| crystal | symmetry | system | functional | result | experimental value |
|---|---|---|---|---|---|
| GaBi (gallium bismide) | #194 | - | DFT (PBE) | energy of formation 0.10 eV per atom | - |
| cubic trilithium bismuthide | #225 | - | hybrid DFT (HSE06) | computed band gap 0.83 eV | band gap 0.7 eV (thermal gap) |
| fcc nickel | - | non-spin-polarized | RPBE | Drude plasma energy (mean over directions) 6.024 eV; resistivity times mean free path, ρλ (mean over directions) 3.199 10⁻¹⁶ Ω m²; energy relative to the ferromagnetic start 62.37 meV per Ni atom | Ni (Fm-3m): plasma energy 4.9 eV, product of resistivity and mean free path 18.3 10⁻¹⁶ Ω m² (film, 295 K, by Fuchs' model, Fuchs-Sondheimer fit of resistivity against thickness) |
| W2MoS3Se3 | - | sheet, +1% biaxial strain in its plane | DFT (PBEsol) | hole mass (harmonic mean over directions) 2.037 m_e | - |